| Compound | Symmetry | Case | Functional | Remark | Result | experiment |
|---|---|---|---|---|---|---|
| LiCrSi2O6 pyroxene | C2/c, no. 15 | - | r2SCAN+U | the magnetic order is undecided | maximum on-site magnetic moment 2.40 μB; spontaneous magnetization 0.00 T; energy of the lowest non-ferromagnetic order relative to the ferromagnetic state 0.0 meV per magnetic atom | LiCrSi2O6 (P21/c): ordered moment 2.06 μB (for Cr, by neutron diffraction) |
| tetragonal ordered Cs0.5Li0.5Cl | P4/nmm, no. 129 | - | DFT-HSE06 | - | computed minimum vertical gap between the valence and conduction bands 6.71 eV; computed Eg (with SOC) 6.48 eV | - |
| Na4ZnO3 | Cc | - | r2SCAN+U | - | modulus of rigidity (G) 20.8 GPa; E 55.1 GPa | - |
| hexagonal Sc6FeAs2 | P-62m, no. 189 | - | DFT-r2SCAN | - | ΔEf -0.7 eV atom⁻¹ | - |
| orthorhombic BeAl2SiN4 | Pmn21, no. 31 | - | r2SCAN, harmonic | - | lowest Γ-point optical phonon frequency (r2SCAN, negative if imaginary) 248 cm^-1; highest zone-centre mode frequency from r²SCAN, neglecting LO–TO splitting 877 cm^-1; lowest r2SCAN vibrational frequency among modes that double the unit cell (negative for an imaginary mode) 170 cm^-1; frequency of the most unstable phonon mode from r2SCAN (negative, or 0 if all modes are stable) 0 cm^-1; maximum phonon energy ħω_max (r²SCAN) 1029 cm^-1; average phonon frequency ⟨ω⟩ calculated with r2SCAN 574 cm^-1 | - |
| tetragonal Nb2Te | P4/nmm, no. 129 | - | rev-vdW-DF2 | - | cell volume per atom 21 Å³ per atom | - |
| spinel MgCo2O4 | - | - | DFT-r2SCAN | - | bulk modulus K 215 GPa | - |
| hexagonal Zr5ZnPb3(11-22) slab | P63/mcm, no. 193 | - | DFT-r2SCAN | - | surface energy σ 1.5 J m⁻² | - |
| TiNb2C2 | C2/m | (131) surface | DFT-r2SCAN | - | surface energy σ 2.1 J m⁻² | - |
| monoclinic MgSn2O5 | C2/c, no. 15 | - | DFT-r2SCAN | - | calculated density 5.96 g/cm^3; ΔE vs. competing phases 57 meV/atom; cohesive energy per atom 4.90 eV atom⁻¹ | - |
| Ti4MoC5 | C2/m | - | DFT-r2SCAN | - | total magnetic moment per atom 0.0 μB per atom | - |
| cubic K3GaF6 | Fm-3m, no. 225 | - | DFT-r2SCAN | - | cell volume per atom 16 Å³ per atom | volume 16.26 Å³/atom (diffraction) |